## Cu16Cd7AlSn7MoTe24Se8 (Cm)
r2SCAN+rVV10 results
magnetization M: 0.05 μB per atom

## Ba4TiBi4 (P-43n), (110) face
r2SCAN+rVV10 results
surface formation energy: 0.79 J m-2

## DyGeSe3 (R-3)
HSE06+D3 results
remark: 4f moments left out
magnetization M: 0.00 μB per atom

## As2S3 (I213), (301) face
r2SCAN+rVV10 results
remark: may be polar
surface formation energy: 0.26 J m-2

## NiPd2Si3 (Pnma), (112) face, non-spin-polarized
r2SCAN results
electron work function: 4.61 eV

## Lu2CuAl3 (R-3m), (12-32) face
r2SCAN results
electron work function: 3.72 eV

## AgHg2InS4 (I-42m)
r2SCAN results
atomic volume: 25.3 Å³/atom

## BeGa2SnAs4 (I-4)
r2SCAN results
bulk modulus B: 70 GPa

## CaMgSn2N4 (R-3m)
r2SCAN+rVV10 results
atomic volume: 12.0 Å³/atom

## GeSi6N4 (P21)
r2SCAN results
bulk modulus B: 132 GPa

## KFe4Si3O12 (P-1)
r2SCAN+U results
mass per unit volume: 3.55 g/cc

## NaLa2Lu3 (P-3m1)
PBEsol results
formation energy: 0.07 eV per atom

## Pt3AuSi (P4/nmm), (112) surface
r2SCAN results
electron work function: 5.28 eV

## BaZnO2 (P3121)
HSE06 results
calculated direct gap Eg^dir: 3.96 eV

## Fe2BeAl3 (Fd-3m)
r2SCAN results
bulk modulus B: 120 GPa

## Lu2Hf3 (Cmme)
r2SCAN results
formation energy: 0.06 eV per atom

## GdSn22TaO48 (Cmm2)
r2SCAN results
atomic volume: 12.2 Å³/atom

## Li6Zn2P (P-3m1), (10-13) face
r2SCAN results
electron work function: 2.77 eV

## Ca4Ga6O12(O2) (Fmm2), (311) face
r2SCAN results
remark: may be polar
surface formation energy: 1.39 J m-2

## Tl2Ti2O7 (Fd-3m)
r2SCAN+U results
magnetization M: 0.00 μB per atom

## MgAl2Te3Se (Aem2)
HSE06 results
calculated direct gap Eg^dir: 1.74 eV
calculated E_gap with SO coupling: 1.61 eV

## FeCo (Fd-3m), (110) surface, slab: large
RPBE results
H adsorption energy (RPBE): -0.45 eV
N adsorption energy (RPBE): -0.52 eV
difference in energy of adsorption (H minus N) at the GGA-RPBE level: 0.06 eV

## Y2GeO4 (C2/m)
PBEsol results
formation energy: -2.94 eV per atom

## Ta5N6 (P63/mcm)
r2SCAN results
shear modulus G: 181 GPa
Young's modulus: 453 GPa

## BiAlS2 (P2/c), (101) face
r2SCAN results
electron work function: 4.68 eV

## Pt7Sn3 (C2/m)
r2SCAN results
atomic volume: 16.9 Å³/atom

## SrRh2B2 (Fddd)
r2SCAN results
mass per unit volume: 6.93 g/cc
decomposition energy ΔEd (compound minus competing phases): -39 meV/atom
energy of cohesion: 5.64 eV per atom
DOS at the Fermi level: 0.18 per eV per atom

## In2AlAs3 (I-4m2)
r2SCAN+rVV10 results
bulk modulus B: 66 GPa

## TaNi4Be (R3m)
r2SCAN results
mass per unit volume: 10.66 g/cc
decomposition energy ΔEd (compound minus competing phases): 49 meV/atom
energy of cohesion: 5.39 eV per atom
DOS at the Fermi level: 0.77 per eV per atom

## Li15CuNi4(PO4)8 (P1), gap: HSE06, wavelength: 589, thickness: 500
r2SCAN+U results
calculated Kane parameter Ep for the transition across the lowest direct bandgap: 0.02 eV

## ZnS (Pnma)
HSE06 results
calculated direct gap Eg^dir: 3.37 eV
measured: ZnS (F-43m): band gap 3.7 eV (295 K, optical transmission)

## pirquitasite (Ag2ZnSnS4) (I-4)
HSE06 results
calculated direct gap Eg^dir: 1.64 eV
calculated E_gap with SO coupling: 1.64 eV